Calculated properties

Ti4CoZn3 [P4/mmm, No. 123], neutral missing Co atom, 32-atom cell, from the pure elements by r2SCAN+rVV10 (remark: doubtful: a missing or small moment may come from starting with too little spin, or none) => E_form 1.4 eV
CsCaSbCl6 [P312, No. 149], (11-20) face, 14.0 Å film by r2SCAN => conduction band minimum below the vacuum level 3.3 eV
HfFe4Al [F-43m, No. 216], Zr at the Hf position, 1 in 4 by MACE-MPA-0 (machine-learned potential) => energy of substitution 0.1 eV
HfRhNiZn [I-4m2, No. 119] by r2SCAN+rVV10 => DOS near EF (about ±0.2 eV) 0.316 states/eV per atom, mean Fermi speed 6.203 10⁵ m/s
CoPtCuAl5, (110) surface slab, about 8 Å thick, with Ni for the outermost Al by HSE06 => calculated bandgap energy 0.0 eV
AgP2BiSe6 [R-3, No. 148] by r2SCAN+D3(BJ) => calculated minimum direct energy gap 1.706 eV [experiment: smallest direct gap = 1.67 eV (at 20 K, by thermoreflectance, on a thin flake)]
FrRbK2Br3Cl [Pm, No. 6] by r2SCAN => enthalpy of formation -2.1 eV per atom
cuprite red copper oxide, Ge at the Cu position, 6.25% Ge by r2SCAN => lattice parameter along the a axis 4.291 Å, average nearest-neighbor distance at the 2-coordinate dopant site 2.145 Å, per-atom volume change ΔV/V0 2.004 %
Ga2Sn4BiAs [I-4, No. 82] by r2SCAN => DOS near EF (about ±0.4 eV) 0.094 states/eV per atom, Voigt–Reuss–Hill shear modulus 24.96 GPa, aggregate Young's modulus Y (VRH) 63.34 GPa, excess enthalpy over a mechanical mixture of I-42d GaSn2Bi and I-42d GaSn2As 13.83 meV/atom, Poisson's ratio (Voigt–Reuss–Hill average) 0.269, polycrystalline longitudinal sound velocity 3.648 km/s
Sb2S2Te [R-3m, No. 166], 2D sheet, 3 layers by r2SCAN+D3(BJ) => conduction band minimum below the vacuum level 4.9 eV
Hf3Ni7 [P-1] by OFR2 => DOS near EF (about ±0.4 eV) 0.674 states/eV per atom
TiSi3O8 [Immm, No. 71] by SCAN (remark: doubtful: it includes the strain energy of another functional's geometry) => enthalpy of formation -3.0 eV per atom
Ca4Au2Ge [R-3m, No. 166], (10-11) face, 12.9 Å film by optB88-vdW => work function 1.9 eV
Li3Ca2Sc3 [Amm2, No. 38] by r2SCAN => K0 26 GPa
Sr2CN2F2 [P-3m1, No. 164], (11-20) face, 4.0 Å film by LDA (remark: doubtful: it includes the strain energy of another functional's geometry) => specific surface energy 0.6 J/m^2
BaSbO3 [R-3] by N12-SX => electron effective mass 0.30 m_e
TiIrCoSi [F-43m, No. 216], (110) face, 8.3 Å film by PBEsol (remark: not the ground state) => specific surface energy 1.8 J/m^2
WSi [P4/nmm, No. 129], Bi at the Si position, 1 in 16 by HSE06 => DOS near EF (about ±0.4 eV) 0.237 states/eV per atom
CsICl6 [R-3m], neutral Li interstitial, 32-atom cell, from the pure elements by PET-OMat-S (machine-learned potential) (remark: doubtful: the cell's symmetry or starting geometry may have kept it from a lower structure) => E_form -2.8 eV
ZrV4Ru5 [P4/mmm], (110) surface, 4.2 Å film by GAM => work function 4.2 eV
Nb2Co3Ag [Ama2] by r2SCAN => volume 14 Å^3/atom
Cu2CdSiS2Se2 [Fmm2, No. 42], Sb at the Se position, 1 in 8 by PET-OMat-S+D3(BJ) (machine-learned potential) => energy of substitution 1.8 eV
K2PdF3Br [Amm2], (010) surface, 14.8 Å film by HSE06 => mean nearest-neighbor separation 2.238 Å, film thickness t from the outermost nuclear positions 13.89 Å, shortest nearest-neighbor distance 1.955 Å
Cd2Zn3S2Se3 [R3m, No. 160], (11-20) face, 6.0 Å film by PBEsol => specific surface energy 0.4 J/m^2
V3Mo5 [P4/mmm] by PET-MAD-S 1.6 (machine-learned potential) => enthalpy of formation -0.1 eV per atom
cadmium(II) telluride (CdTe) [Pbca, No. 61], (010) face, 18.4 Å film by HLE17 => conduction band minimum below the vacuum level 4.9 eV [experiment: CdTe (F-43m): electron affinity = 4.28 eV (p-type)]
B11 TiAg [P4/nmm] by TPSS => DOS near EF (about ±0.4 eV) 0.594 states/eV per atom
In5BAs6 [Pm] by LDA => volume 25 Å^3/atom
InGaSe3 [Cc, No. 9], (010) face, 11.9 Å film by HSE06 => mean nearest-neighbor separation 2.424 Å, film thickness t from the outermost nuclear positions 10.66 Å, shortest nearest-neighbor distance 2.332 Å
Ca2Zn6Si3 [P31m], neutral Ca vacancy, 33-atom cell, from the pure elements by PET-OMAD-S (machine-learned potential) => E_form 2.9 eV
Ba5Sr4 [I4/mmm, No. 139] by r2SCAN => lattice parameter along the a axis 14.78 Å, unit-cell parameter c 5.011 Å
Hf3Zr4TaN8 [R-3m, No. 166], Pb at the Zr position (site 1 of 2), 1 in 8 by PET-OMat-S (machine-learned potential) => energy of substitution 5.8 eV